Al2Er in #227 by PBE => maximum local spin moment 2.552 μ_B [experiment: ordered moment 8.3 μB (C15, for Er, neutron diffraction)]
CrYSi2O7 in #67 by r2SCAN => maximum local spin moment 2.830 μ_B
AgCrS2 in R3m by r2SCAN => maximum local spin moment 2.763 μ_B [experiment: ordered moment 2.66 μB (for Cr, at 1.5 K, by neutron diffraction, on a powder)]
Rh3VO6 in #65 by PBE+U => maximum local spin moment 1.980 μ_B
Mn2Sr3O8 in #166 by PBEsol => maximum local spin moment 1.580 μ_B
EuH2 in #225 by HSEsol => maximum local spin moment 6.661 μ_B
V3ZnO6 in Cmmm by PBE+U => maximum local spin moment 2.280 μ_B
Ni2Pt3CoFe2 in #25 by PBEsol => maximum local spin moment 2.999 μ_B
YTiAl2O6 in I-42m, on the lattice of YLuAl2O6 by PBEsol0 => maximum local spin moment 0.766 μ_B
VZr2HfS8 in #156 by TPSS => maximum local spin moment 1.282 μ_B
Ni3Cd3B4O12 in #146 by r2SCAN => maximum local spin moment 1.700 μ_B
ZnMn2CdTe4 in #8, ε_biax = +2% in the (001) plane by PBE+U => maximum local spin moment 4.561 μ_B
cubic perovskite KMnF3 in Pm-3m, spins alternating (110) planes by PBEsol => maximum local spin moment 4.092 μ_B, total energy relative to the ferromagnetically initialized calculation -60.67 meV per Mn atom [experiment: KMnF3 (perovskite, Pm-3m): ordered moment 5 μB (for Mn)]
EuCuZn4 in Cmmm by PBE+U => maximum local spin moment 6.740 μ_B
Ni2Sc2Ba4O9 in #69 by PBE+U => maximum local spin moment 1.580 μ_B
H2PbNi2As2O10 in #12, fixed H2PbRu2As2O10 cell by r2SCAN => maximum local spin moment 0.991 μ_B